DFT results

crystal & symmetry & experiment & functional & average volume per atom [Å³ per atom] \\
\hline
LaIO₅ & C2/c & - & DFT-r2SCAN & 15.3 \\
YRhAg₂ intermetallic & P4/mmm & - & DFT-r2SCAN & 18.3 \\
KCsPH & P3m1 & - & r2SCAN+rVV10 & 29.7 \\
Cu3V2F12·12H2O & P-1 & volume 8.74 Å³/atom (293 K, diffraction) & r2SCAN+U & 8.5 \\